Computed values

With WC, we obtain for ordered Sn0.5Ge0.25Si0.25 (P-4m2) (+3.6% biaxial strain in the (001) plane) a calculated Eg of 0.00 eV.
Calculations on wurtzite CdS (at 1 GPa) with GGA-PBEsol yield a volume of 24.5 Å³/atom. Experimentally, CdS (P63mc) at ambient pressure has a volume of 25.12 Å³/atom (diffraction).
Calculations on ordered Mg0.5Zn0.5Se (P3m1) with GGA-PBEsol yield an electron effective mass m* of 0.13 m0.
With PET-OMat-S (machine-learned potential), we obtain for NbRuAl2 (I-4m2) a volume of 15.4 Å³/atom.
Calculations on SnSi2 (I41/amd) with GGA-PBEsol yield a volume of 19.2 Å³/atom.
Calculations on antifluorite Li2S (Fm-3m) (-1.5% biaxial strain in the (110) plane) with PET-MAD-S 1.6 (machine-learned potential) yield a volume of 15.0 Å³/atom. Experiment gives unstrained Li2S (Fm-3m) a volume of 15.62 Å³/atom (diffraction).
With r2SCAN meta-GGA, we obtain for CaGaO (P4/nmm) (remark: doubtful) a density of states within about 0.2 eV of the Fermi energy of 0.156 states/eV per atom and a ρ × λ parallel to the c axis of 423.4 10⁻¹⁶ Ω m².
With GGA-PBEsol, we obtain for HT-LiCoO2 a lowest zone-center optical phonon frequency (negative if imaginary) of 246.9 cm⁻¹, a lattice thermal conductivity at 300 K, averaged over x, y and z of 29.13 W/m-K, a phonon thermal conductivity perpendicular to the c-axis at 300 K of 39.75 W/m-K, a c-axis lattice thermal conductivity at 300 K of 7.874 W/m-K and a directionally averaged lattice thermal conductivity at 300 K without isotope scattering of 29.64 W/m-K. Experiment gives it a thermal conductivity of 4 W/(m K) (polycrystal, 280 K, steady-state).
With GGA-PBEsol, we obtain for KNa2CuO2 (I4mm) (at 4 GPa) an electron effective mass m* of 0.90 m0.
With GGA-PBE, we obtain for B1 NaCl an incompressibility of 24 GPa. Measurements on it find a bulk modulus of 23.8 GPa (halite, static compression).
With PET-OMAD-S (machine-learned potential), we obtain for antifluorite Rb2S a G_Hill of 7.35 GPa, an aggregate Young's modulus Y (VRH) of 19.56 GPa, a C11 of 31.74 GPa, a C12 of 13.08 GPa, a C44 of 6.26 GPa and a VRH Poisson's ratio of 0.331.
With GGA-PBEsol, we obtain for LiMg2P2 (I4/mmm) an E_form of -0.38 eV per atom.
Calculations on Sn2CuIn (P-6m2) with GGA-PBE yield a density of states within about 0.2 eV of the Fermi energy of 0.416 states/eV per atom.
Calculations on PdF3 (R-3c) with r2SCAN meta-GGA yield a density of states within about 0.2 eV of the Fermi energy of 0.597 states/eV per atom.
Calculations on tetragonal perovskite PbTiO3 (-1% biaxial strain in the (001) plane) with GGA-PBE (remark: doubtful: it relaxed to a cell whose proportions differ from the given one's by over 8%) yield a calculated direct gap Eg,dir of 2.813 eV.
With r2SCAN meta-GGA, we obtain for Ti2CS (P63/mmc) a volume of 12.5 Å³/atom. Experiment gives Ti2CS (P63/mmc) a volume of 12.49 Å³/atom (diffraction).